[SevenNet-0 (machine-learned potential)] HfZrW2Cr2 [No. 44]: formation energy from the elements = -0.21 eV/atom
[r2SCAN+rVV10] KTaO3 [No. 221], R3c starting geometry (remark: doubtful: it includes the strain energy of another functional's geometry): formation energy from the elements = -3.01 eV/atom [measured: formation enthalpy = -1408 kJ/mol (perovskite, powder, calorimetry)]
[PBE+U] Ca2FeCoO5 [Cc]: formation energy from the elements = -2.34 eV/atom
[DFT (PBEsol)] BaTi2SnS6 [No. 123] (remark: doubtful: it includes the strain energy of another functional's geometry): formation energy from the elements = -1.21 eV/atom
[r2SCAN+rVV10] PbCdTe2 [No. 156] (remark: doubtful: it includes the strain energy of another functional's geometry): formation energy from the elements = -0.33 eV/atom
[DFT (PBEsol)] Sc3MoN [Pm-3m]: formation energy from the elements = -0.60 eV/atom
[SevenNet-l3i5 (machine-learned potential)] K2CuF4 [No. 12]: formation energy from the elements = -2.28 eV/atom
[DFT (PBEsol)] HfZrN2 [No. 5]: formation energy from the elements = -1.98 eV/atom
[DFT (PBEsol)] MgPbSSe [No. 156]: formation energy from the elements = -0.76 eV/atom
[TPSS] TiTaNbCo9 [No. 38] (remark: doubtful: it includes the strain energy of another functional's geometry): formation energy from the elements = -0.21 eV/atom
[r2SCAN meta-GGA] NbWSe4 [No. 65] (remark: doubtful: it includes the strain energy of another functional's geometry): formation energy from the elements = -0.42 eV/atom
[MACE-MPA-0 (machine-learned potential)] Ge3Si3N8 [No. 6]: formation energy from the elements = -0.63 eV/atom
[DFT (PBEsol)] In4GaAsSb4 [No. 8]: formation energy from the elements = -0.10 eV/atom
[DFT (PBEsol)] Mg2Zn3S5 [No. 160]: formation energy from the elements = -1.05 eV/atom
[DFT (PBE)] CoPbSn2 [Cmce]: formation energy from the elements = 0.11 eV/atom
[DFT (PBEsol)] W2NbGeSi5 [Cm] (remark: doubtful: it includes the strain energy of another functional's geometry): formation energy from the elements = -0.42 eV/atom